At the r2SCAN+rVV10 level, monoclinic NiN6H12O4 [C2/m] (+3.6% strain applied along the [010] axis) shows a mean atomic volume of 8.0 Å³ per atom.

According to PBE+D3(BJ), trigonal ordered In0.5Al0.5N [P3m1] (+1.5% strain applied along the [1-100] axis) has a mean atomic volume of 13.2 Å³ per atom.

At the PET-MAD-S 1.6 (machine-learned potential) level, tetragonal tungsten triselenide (WSe3) [P4/ncc] shows a mean atomic volume of 28.4 Å³ per atom.

According to DFT (PBEsol), InSbAlAs3 [Imm2] has a mean atomic volume of 28.0 Å³ per atom.

According to DFT (PBEsol), monoclinic Al2ScLuO6 [P2_1/c] has a mean atomic volume of 11.0 Å³ per atom.

At the DFT-LDA level, rhombohedral Sb2Ga3N5 [R3m] shows a mean atomic volume of 13.4 Å³ per atom.

According to DFT (PBEsol), rhombohedral ordered Ga0.2Al0.8As0.6Sb0.4 [R3m] has a mean atomic volume of 25.4 Å³ per atom.

At the DFT (PBE) level, hexagonal Mn2CdBaO6 [P-6m2] shows a mean atomic volume of 13.1 Å³ per atom.

At the DFT (PBE) level, cubic PbSbO3 [Fm-3m] shows a mean atomic volume of 15.6 Å³ per atom.

At the Stillinger-Weber (force field) level, Zn3S2Se [P3m1] (at 1.5 GPa) shows a mean atomic volume of 20.5 Å³ per atom.

According to DFT-LDA, Al2NP [P-6m2] has a mean atomic volume of 15.8 Å³ per atom.

According to GFN1-xTB (tight binding), Pb6CdZnSe8 [P2/m] (-1.5% biaxial strain in the (001) plane) has a mean atomic volume of 25.1 Å³ per atom.

At the MACE-MPA-0 (machine-learned potential) level, monoclinic PtTa3Si4 [Pm] (biaxial ε_∥ = -1%, (001) plane) (remark: doubtful: it relaxed to a cell whose proportions differ from the given one's by over 8%) shows a mean atomic volume of 15.3 Å³ per atom.

At the MACE-MPA-0+D3(BJ) (machine-learned potential) level, tetragonal Ga3AsSb2 [I-4m2] (+2.4% strain applied along the [001] axis) shows a mean atomic volume of 26.8 Å³ per atom.

At the r2SCAN meta-GGA level, tetragonal ordered In0.5Al0.5P [P-4m2] (biaxial ε_∥ = +1.6%, (001) plane) shows a mean atomic volume of 23.3 Å³ per atom.

At the r2SCAN+SOC level, rock-salt TiN [Fm-3m] shows a mean atomic volume of 9.5 Å³ per atom. When it is measured, the volume is 9.51 Å³/atom (diffraction).

According to DFT (PBE), SiO2 [P6222] (+1% biaxial strain in the (0001) plane) has a mean atomic volume of 14.1 Å³ per atom. In the lab, unstrained SiO2 (P6222) shows a volume of 13.23 Å³/atom (diffraction).

At the MACE-MPA-0 (machine-learned potential) level, monoclinic ordered Sn0.5Si0.5O2 [P2] (biaxial ε_∥ = +1.6%, (100) plane) shows a mean atomic volume of 15.1 Å³ per atom.

According to DFT (PBE), trigonal InCu2ScO4 [P-3m1] (+2% strain applied along the [1-100] axis) has a mean atomic volume of 13.8 Å³ per atom.

According to DFT (PBEsol), alpha-anhydrous beryllium sulfate (-1% strain applied along the [110] axis) has a mean atomic volume of 11.8 Å³ per atom. As measured, unstrained BeSO4 (I-4) has a volume of 11.59 Å³/atom (diffraction).

At the r2SCAN meta-GGA level, trigonal ordered Zn0.5Mg0.5Se0.5Te0.5 [P3m1] shows a mean atomic volume of 27.8 Å³ per atom.

At the BLYP level, monoclinic Ga6SbBi5 [Cm] shows a mean atomic volume of 35.7 Å³ per atom.

At the DFT (PBE) level, monoclinic ordered Sn0.5Ge0.5O2 [P2_1/c] (biaxial ε_∥ = +1.5%, (100) plane) shows a mean atomic volume of 11.3 Å³ per atom.

At the PBE+U level, triclinic MnAg3I6O18 [P-1] shows a mean atomic volume of 15.5 Å³ per atom. Experiment gives it a volume of 14.88 Å³/atom (293 K, diffraction).

According to PBE+D3(BJ), trigonal Sn4VS9Se [P3m1] (biaxial ε_∥ = -2.4%, (0001) plane) has a mean atomic volume of 21.0 Å³ per atom.

At the DFT (PBE) level, monoclinic LiPS3 [C2/m] shows a mean atomic volume of 22.0 Å³ per atom. Measurements on it find a volume of 20.67 Å³/atom (diffraction).

According to SevenNet-l3i5 (machine-learned potential), BiPb2TaO6 [Fm-3m] has a mean atomic volume of 15.9 Å³ per atom.

At the PET-OMat-S (machine-learned potential) level, monoclinic ordered Hf0.5Zr0.25Ti0.25O2 [Cm] (under 8 GPa pressure) shows a mean atomic volume of 13.1 Å³ per atom.

At the CHGNet 0.3.0+D3(BJ) (machine-learned potential) level, monoclinic germanium(IV) oxide (GeO2) [C2/c] shows a mean atomic volume of 14.8 Å³ per atom. In experiments on GeO2 (P42/mnm), the volume is 9.26 Å³/atom (diffraction).

According to DFT (PBE), orthorhombic W3GeSn5 [Fmm2] has a mean atomic volume of 19.3 Å³ per atom.

At the PBE+U level, orthorhombic AlNiTl2F7 [Imma] shows a mean atomic volume of 15.1 Å³ per atom.

At the GFN1-xTB (tight binding) level, orthorhombic ordered MoS1.5Se0.5 [Pmm2] (remark: doubtful: it relaxed to a cell whose proportions differ from the given one's by over 8%) shows a mean atomic volume of 18.5 Å³ per atom.